{"formula": "MgSbF5", "sg": "P21/c", "case": "+1.6% biaxial strain in the (010) plane, other dimensions held", "xc": "HSE06@PBE", "computed smallest direct gap [eV]": 5.644}
{"formula": "Hg₃STe₂", "sg": "P3m1", "case": "+1.5% [0001] uniaxial strain", "xc": "DFT-PBEsol", "mean transverse strain [%]": -0.472}
{"formula": "CdZnS2", "sg": "P3m1", "case": "-0.75% uniaxial strain along [1-100]", "xc": "DFT-PBE", "remark": "doubtful", "mean electronic relative permittivity": 6.036, "long-wavelength refractive index (mean over directions)": 2.457}
{"formula": "wurtzite Si₀.₅Ge₀.₅", "sg": "P6₃mc", "xc": "DFT-r2SCAN", "volume [Å³/atom]": 21.4}
{"formula": "CdHgZnSe3", "sg": "P3m1", "xc": "Stillinger-Weber (force field)", "lowest optical phonon at the zone centre (negative if imaginary) [cm⁻¹]": 49.83}
{"formula": "hafnium germanate", "sg": "P4̄m2", "xc": "DFT-PBEsol", "mean electron effective mass [m_e]": 0.26}
{"formula": "PbPd₂Sc₂", "sg": "P4/mbm", "xc": "DFT-PBEsol", "density [g/cm³]": 8.897, "mean distance to the nearest neighbour [Å]": 2.797, "lattice constant a [Å]": 7.605, "lattice constant c [Å]": 3.292, "mean distance from the Sc site to its 6 nearest neighbours [Å]": 2.782}
{"formula": "RhRuBr₆", "sg": "P3̄1m", "xc": "DFT (LDA)", "remark": "doubtful: it includes the strain energy of another functional's geometry", "formation energy [eV/atom]": -0.69}
{"formula": "AlCu", "sg": "P4/mmm", "xc": "PBEsol+D3(BJ)", "remark": "doubtful", "mean Fermi velocity [10⁵ m/s]": 8.524}
{"formula": "ditungsten nitride", "sg": "R3̄m", "observed": "W2N (cubic, Fm-3m): density 17.7 g/cm³", "xc": "DFT (LDA)", "density [g/cm³]": 17.89, "mean distance to the nearest neighbour [Å]": 2.145, "lattice constant a [Å]": 2.866, "lattice constant c [Å]": 14.94, "mean distance from the W site to its 3 nearest neighbours [Å]": 2.145}
{"formula": "NiPdCoRu", "sg": "Pmmm", "xc": "DFT-r2SCAN", "density of states within about 0.2 eV of the Fermi level [states/eV per atom]": 0.442, "mean Fermi velocity [10⁵ m/s]": 4.901, "spin polarisation near the Fermi level [%]": -29.15, "largest spin moment on one atom [μB]": 2.256}
{"formula": "AlCu₂Ag", "sg": "Imm2", "xc": "PET-MAD-S 1.6 (machine-learned potential)", "volume [Å³/atom]": 13.6}
{"formula": "NbTiN₂", "sg": "P4/mmm", "xc": "DFT-PBEsol", "remark": "doubtful: it includes the strain energy of another functional's geometry", "formation energy [eV/atom]": -1.61}
{"formula": "ordered WS₁.₇₅Se₀.₂₅", "sg": "P3m1", "case": "(0001) biaxial strain, ε = +1%", "xc": "GLLB-SC", "mean electron effective mass [m_e]": 0.45}
{"formula": "FeNi", "sg": "Pm-3m", "xc": "MACE-MPA-0 (machine-learned potential)", "energy relative to the CuPt type structure [meV/atom]": 45.76}
{"formula": "Ti₂NiS₂Se₂", "sg": "Cm", "case": "-1% [100] uniaxial strain", "xc": "PET-OMat-S (machine-learned potential)", "volume [Å³/atom]": 17.2}
{"formula": "B2 RuAl", "sg": "Pm-3m", "observed": "bulk modulus 208 GPa (polycrystal, experimental column of Table 8)", "xc": "RPBE", "bulk modulus [GPa]": 196}
{"formula": "CdGeCO", "sg": "R3m", "xc": "SevenNet-0 (machine-learned potential)", "volume [Å³/atom]": 15.9}
{"formula": "rutile zinc(II) fluoride", "sg": "P4₂/mnm", "observed": "band gap 7.0 eV", "xc": "DFT-HSE06", "computed band gap [eV]": 6.16}
{"formula": "hexagonal-diamond germanium", "case": "(101̄0) biaxial strain, ε = -1.6%", "xc": "PBE0", "computed band gap [eV]": 0.44}
{"formula": "ordered Cd₀.₅Zn₀.₅Ga₂O₄", "sg": "F4̄3m", "xc": "HSE06@PBE", "computed band gap [eV]": 3.60}
{"formula": "titanium orthosilicate", "sg": "F4̄3m", "case": "(001) biaxial strain, ε = -0.75%", "xc": "LAK", "volume [Å³/atom]": 20.6}
{"formula": "Tl₆Mo", "sg": "Fm3̄m", "xc": "MACE-MPA-0 (machine-learned potential)", "volume [Å³/atom]": 28.2}
{"formula": "manganese nickel nitride", "sg": "P4̄m2", "xc": "TPSS", "net magnetic moment [μB/atom]": 0.00}
{"formula": "Mo₄TaTi", "sg": "P2/m", "case": "(001) biaxial strain, ε = +0.75%", "xc": "DFT-r2SCAN", "density of states within about 0.2 eV of the Fermi level [states/eV per atom]": 0.776, "energy relative to the unstrained cell [meV/atom]": 1.612, "mean in-plane stress, positive in tension [GPa]": 2.402}
{"formula": "ZrHfGe2S8", "sg": "Immm", "xc": "DFT-r2SCAN", "density of states within about 0.4 eV of the Fermi level [states/eV per atom]": 0.155}
{"formula": "titanium(IV) oxide", "sg": "P3₁21", "observed": "TiO2 (rutile, P42/mnm): shear modulus 112.4 GPa (ultrasonic), Young's modulus 283 GPa (ceramic)", "xc": "rigid-ion Morse (force field)", "shear modulus (Hill average) [GPa]": 17.83, "Young's modulus (Hill average) [GPa]": 49.85, "elastic constant C11 [GPa]": 111.8, "elastic constant C12 [GPa]": 56.80, "elastic constant C13 [GPa]": 72.13, "elastic constant C33 [GPa]": 111.2}
{"formula": "In₆NAs₅", "sg": "P3m1", "xc": "MACE-MPA-0 (machine-learned potential)", "shear modulus (Hill average) [GPa]": 19.04, "Young's modulus (Hill average) [GPa]": 51.48, "elastic constant C11 [GPa]": 85.80, "elastic constant C12 [GPa]": 48.62, "elastic constant C13 [GPa]": 37.18, "elastic constant C33 [GPa]": 104.7}
{"formula": "gallium monotelluride", "sg": "Pm3̄m", "xc": "DFT-PBE", "mean Fermi velocity [10⁵ m/s]": 8.528}
{"formula": "ordered Hf₀.₅Zr₀.₅SiO₄", "sg": "I4̄", "case": "-1% [001] uniaxial strain", "xc": "DFT-PBEsol", "energy relative to the unstrained cell [meV/atom]": 0.928, "uniaxial stress, positive in tension [GPa]": -2.872}
{"formula": "V₈CN", "sg": "P4/mmm", "case": "P = 3 GPa", "xc": "DFT-PBE", "lattice constant a [Å]": 3.935, "lattice constant c [Å]": 7.850, "density [g/cm³]": 5.923, "mean distance to the nearest neighbour [Å]": 2.123, "shortest distance from C to its first shell of neighbours [Å]": 1.968, "longest distance from C to its first shell of neighbours [Å]": 1.979}
{"formula": "ordered Ba₀.₅Ca₀.₅TiO₃", "sg": "Pmm2", "xc": "GW (G₀W₀@PBE)", "computed band gap [eV]": 3.78}